Simulation summary

We ran optPBE-vdW on Na2ScAsSe2S2 (P2/m) and found that its formation energy from the elements is -1.18 eV atom⁻¹.
We ran PBEsol+SOC on Co$_4$Fe$_3$Si (I4/mmm, #139) and found that its net magnetic moment μ is 1.70 μB per atom.
When MnTe (F-43m) (-0.75% biaxial strain in the (111) plane) is calculated with PBEsol+SOC, the net magnetic moment μ is 2.42 μB per atom.
We ran GGA-PBEsol on AgCo4Ni3 (P3m1) and found that its net magnetic moment μ is 1.04 μB per atom.
We ran SevenNet-0 (machine-learned potential) on Ga$_5$LuNi (P4/mmm, #123) and found that its lowest optical phonon frequency at Γ (imaginary shown as negative) is 48.95 1/cm.
We ran GLLB-SC on an ultrathin sheet of GaInSSe and found that its hole effective mass m$_h$* harmonically averaged over directions is 0.713 mₑ.
When Ag$_4$F$_2$S (I4/mmm, #139) is calculated with DFT-LDA, the mean atomic volume is 17.6 Å^3/atom.
We ran DFT-LDA on MgPt2Ni (P4/mmm) (spins alternating (100) planes) and found that its net magnetic moment μ is 0.00 μB per atom.
When C$_{14}$H$_4$S$_{12}$ (P$\bar{1}$, #2) (6 GPa) is calculated with HISS, the calculated energy band gap is 1.81 eV.
When Ba$_3$Fe$_2$GeO$_9$ (P$\bar{3}$m1, #164) (constrained to the Ba$_3$Fe$_2$SnO$_9$ lattice) is calculated with PBEsol+SOC, the net magnetic moment μ is 0.54 μB per atom.
In the lab, NaSbS2 (C2/c) shows a band gap of 1.73 eV (monoclinic, powder, 300 K, UV-Vis diffuse reflectance). We ran HSE06@PBE on monoclinic NaSbS2 (C2/c) (started as C2/c) and found that its calculated energy band gap is 1.42 eV.
We ran rVV10 on Ge2H6O2S (Cmcm) (-1.5% uniaxial strain along [010]) and found that its energy difference ΔE with respect to the unstrained lattice is 0.206 meV per atom and its uniaxial tensile stress (negative in compression) is -0.315 GPa.
We ran TM on Pt$_3$Ta (Pm$\bar{3}$m, #221) and found that its electronic density of states near the Fermi level (within about 0.2 eV) is 1.263 states/eV per atom and its average electron speed at the Fermi level is 2.540 10⁵ m/s.
Experiment gives unstrained PdS6Ta2 (C2/m) a volume of 19.25 Å³/atom (diffraction). When PdS$_6$Ta$_2$ (C2/m, #12) (under biaxial strain of +0.75% in the (001) plane) is calculated with rVV10, the mean atomic volume is 20.3 Å^3/atom.
We ran GGA-PBEsol on N$_2$RbV (Fd$\bar{3}$m, #227) and found that its formation energy from the elements is -0.87 eV atom⁻¹.
When Mo$_2$S$_2$Se$_4$W (Cm, #8) (under biaxial strain of -2.4% in the (001) plane) is calculated with rev-vdW-DF2, the calculated min. direct gap is 1.244 eV.